Simulation summary

hafnium platinum selenide HfPtSe10, two-dimensional crystal by DFT-LDA => average DOS within approximately ±0.2 eV of the Fermi level 0.365 states/eV per atom
hexagonal titanium [P6/mmm, #191] by GGA-PBE => average DOS within approximately ±0.2 eV of the Fermi level 0.984 states/eV per atom, mean Fermi speed 2.152 10⁵ m/s, Voigt–Reuss–Hill shear modulus 62.10 GPa, VRH Young's modulus 157.2 GPa, elastic stiffness c11 195.9 GPa, elastic stiffness c12 81.56 GPa; vs experiment: shear modulus = 60 GPa (polycrystal, resonant ultrasound), Young's modulus = 152 GPa (polycrystal, resonant ultrasound), C11 = 178.9 GPa (300 K, measured polycrystal stiffness), C12 = 90.2 GPa (300 K, measured polycrystal stiffness)
PtNi3Ge2Si2 [Pm], -4.5% uniaxial strain along [001] by RPBE => average DOS within approximately ±0.2 eV of the Fermi level 0.288 states/eV per atom
tetragonal intermetallic AuPt [P4/mmm, #123] by WC => average DOS within approximately ±0.2 eV of the Fermi level 0.803 states/eV per atom, mean Fermi speed 5.019 10⁵ m/s
B20 manganese monosilicide, -0.8% uniaxial deformation along [111] by GGA-PBE => average DOS within approximately ±0.2 eV of the Fermi level 0.663 states/eV per atom, spin polarization around the Fermi energy -34.15 %, maximum site-projected spin moment 0.906 μB; vs experiment: unstrained MnSi (B20, P213): ordered moment = 0.4 μB (for Mn, approximate, helical ordered state)
HfNbCN [R3m] by revPBE => average DOS within approximately ±0.2 eV of the Fermi level 0.307 states/eV per atom
perovskite strontium molybdate(IV) [Pm-3m, #221], 2 GPa by rev-vdW-DF2 => average DOS within approximately ±0.2 eV of the Fermi level 0.363 states/eV per atom
orthorhombic strontium iron oxide Sr3Fe2O5 [Immm, #71], +1% biaxial strain in (001), no Poisson relaxation by DFT-LDA => average DOS within approximately ±0.2 eV of the Fermi level 0.503 states/eV per atom, spin polarization around the Fermi energy -71.28 %, maximum site-projected spin moment 2.341 μB; vs experiment: unstrained Sr3Fe2O5 (Immm): ordered moment = 2.76 μB (for Fe, 1.4 K, neutron powder diffraction)
trigonal InGaNAs [P3m1, #156], +1% uniaxial deformation along [0001] by GGA-PBEsol => average DOS within approximately ±0.2 eV of the Fermi level 0.115 states/eV per atom, total energy per atom referenced to zero strain 0.764 meV atom⁻¹, longitudinal stress in uniaxial tension (+) or compression (−) 1.538 GPa
TaSnS3Se [P3m1] by PBE+D3(BJ) => average DOS within approximately ±0.2 eV of the Fermi level 0.450 states/eV per atom
tetragonal ordered Hf0.8Zr0.2N [I4/mmm, #139], (001) plane strained biaxially by -1% by r2SCAN meta-GGA => average DOS within approximately ±0.2 eV of the Fermi level 0.288 states/eV per atom, total energy per atom referenced to zero strain 5.005 meV atom⁻¹, ⟨σ_∥⟩ (tension positive) -7.091 GPa
trigonal ordered W0.5Mo0.5N [P-3m1, #164] by DFT-LDA => average DOS within approximately ±0.2 eV of the Fermi level 0.455 states/eV per atom, mean Fermi speed 7.208 10⁵ m/s
hexagonal intermetallic YCd2 [P6/mmm, #191], +4.5% biaxial strain in (11-20), no Poisson relaxation by GGA-PBE => average DOS within approximately ±0.2 eV of the Fermi level 0.800 states/eV per atom, mean Fermi speed 4.965 10⁵ m/s, total energy per atom referenced to zero strain 34.93 meV atom⁻¹, ⟨σ_∥⟩ (tension positive) 4.722 GPa
hexagonal intermetallic LuPdIn [P-62m, #189], (0001) plane strained biaxially by +2% by r2SCAN+SOC => average DOS within approximately ±0.2 eV of the Fermi level 0.599 states/eV per atom
NaAgSn [P63/mmc] by DFT-LDA => average DOS within approximately ±0.2 eV of the Fermi level 0.393 states/eV per atom
monoclinic Pt3PdGeSi3 [Pm, #6], (100) plane strained biaxially by +3% by revTPSS => average DOS within approximately ±0.2 eV of the Fermi level 0.302 states/eV per atom
orthorhombic tungsten titanium oxide WTiO4 [Cmmm, #65], +1.2% uniaxial deformation along [100] by DFT-LDA => average DOS within approximately ±0.2 eV of the Fermi level 0.566 states/eV per atom, total energy per atom referenced to zero strain 2.622 meV atom⁻¹, longitudinal stress in uniaxial tension (+) or compression (−) 6.534 GPa
Mo4MnFeB4 [P4/m], +3% biaxial strain in the (001) plane, other dimensions held by GGA-PBEsol => average DOS within approximately ±0.2 eV of the Fermi level 0.497 states/eV per atom, spin polarization around the Fermi energy -19.05 %, maximum site-projected spin moment 2.063 μB, total energy per atom referenced to zero strain 36.86 meV atom⁻¹, ⟨σ_∥⟩ (tension positive) 17.98 GPa
rutile-type ruthenium dioxide, (001) plane strained biaxially by +2% by DFT-LDA => average DOS within approximately ±0.2 eV of the Fermi level 0.627 states/eV per atom, total energy per atom referenced to zero strain 11.29 meV atom⁻¹, ⟨σ_∥⟩ (tension positive) 8.331 GPa
monoclinic manganese iron aluminum arsenide MnFeAlAs [P21, #4] by DFT-LDA => average DOS within approximately ±0.2 eV of the Fermi level 0.829 states/eV per atom, spin polarization around the Fermi energy -31.43 %, maximum site-projected spin moment 1.821 μB
orthorhombic strontium cadmium oxide SrCd2O3 [Cmmm, #65], lattice fixed to that of SrMn2O3 by GGA-PBEsol => average DOS within approximately ±0.2 eV of the Fermi level 0.239 states/eV per atom
tetragonal barium niobium lead oxide Ba2NbPbO6 [P4/mmm, #123], lattice fixed to that of Sr2NbPbO6 by GGA-PBEsol => average DOS within approximately ±0.2 eV of the Fermi level 0.083 states/eV per atom
orthorhombic Ti2Mo2CN3 [Imm2, #44] by PBE+D2 => average DOS within approximately ±0.2 eV of the Fermi level 0.358 states/eV per atom
L12 PdAu3 [Pm-3m] by r2SCAN+rVV10 => average DOS within approximately ±0.2 eV of the Fermi level 0.330 states/eV per atom